DFT results

* Bi2AcLi2Rb (#12): r²SCAN G_Hill 18.62 GPa, VRH Young's modulus 43.99 GPa, Poisson's ratio from the Hill-averaged bulk and shear moduli 0.181, longitudinal sound speed in the polycrystalline material 2.803 km/s, transverse elastic wave velocity in the polycrystal 1.748 km/s, θD from the mean sound velocity 177.3 K
* eta-AuSn4 (Ccce): r2SCAN+D3(BJ)+SOC volume 24.8 Å^3/atom; vs experiment: AuSn4 (Aea2): volume = 24.84 Å³/atom (diffraction)
* V2CSi (#194), neutral vacant Si site (Va_{Si}), periodic cell with 32 atoms: optB86b-vdW density of states within about 0.4 eV of the Fermi energy 0.603 states/eV per atom
* Cu3Ag4 (101) surface (#139), 8.4 Å thick layer: SCAN+rVV10 density of states within about 0.2 eV of the Fermi energy 0.297 states/eV per atom
* Pt3Co15Mo3NbTa2 (#1): PET-OMat-S (machine-learned potential) B0 230 GPa
* Co11Ir (#187): AM05 density of states within about 0.4 eV of the Fermi energy 1.053 states/eV per atom, spin polarization near the Fermi level -36.21 %, largest single-site spin moment (m_max) 1.610 μ_B
* Mn2TaGe (#123): r2SCAN-L density of states within about 0.4 eV of the Fermi energy 0.544 states/eV per atom, spin polarization near the Fermi level -71.94 %, largest single-site spin moment (m_max) 0.616 μ_B
* Ba2BiNbO6 (C2/m), (010) surface, 12.0 Å film: r2SCAN+rVV10 VBM depth below vacuum 5.23 eV
* AlB2P3 (#156), neutral vacant Al site (Vac_{Al}) (site 2 of 2), pure-element reservoirs, 36-atom supercell: PET-OMat-S (machine-learned potential) E_f 1.15 eV
* BeMgSi2As4 (#82): vdW-DF-cx theoretical width of the largest electronic gap close to EF 1.125 eV, theoretical HOMO-LUMO gap 1.125 eV
* Cd3S2Te (100) surface (#44), 6.4 Å thick layer: EV93 theoretical minimum direct energy gap 1.948 eV
* Au3Mn (#69), neutral antisite Mn on the Au sublattice (Mn_{Au}) (site 1 of 3), periodic cell with 32 atoms: GGA-PBEsol average displacement of first-nearest-neighbor atoms away from the defect site -0.037 Å, largest host-atom relaxation distance 0.080 Å
* SnHf2Pb3O9 (#156), neutral vacant Hf site (Vac_{Hf}) (site 2 of 2), periodic cell with 30 atoms: HSE (remark: doubtful: the moment doesn't fit the electron count, so bands are partly filled on this k-mesh) theoretical width of the largest electronic gap close to EF 1.886 eV, theoretical HOMO-LUMO gap 0.000 eV, net spin magnetic moment per cell 2.5 μ_B, largest single-site spin moment (m_max) 0.748 μ_B
* HfIn2 (P4/mmm), neutral Hf interstitial, 24-atom cell: r²SCAN density of states within about 0.4 eV of the Fermi energy 0.593 states/eV per atom
* Hg3CdS2Te2 (#38), neutral antisite S on the Te sublattice (S_{Te}) (next to 4 Hg), pure-element reservoirs, 32-atom supercell: PET-MAD-S 1.6+D3(BJ) (machine-learned potential) E_f -0.17 eV
* TiSr2O3F2 (100) surface (#129), 9.4 Å thick layer: r²SCAN VBM depth below vacuum 5.51 eV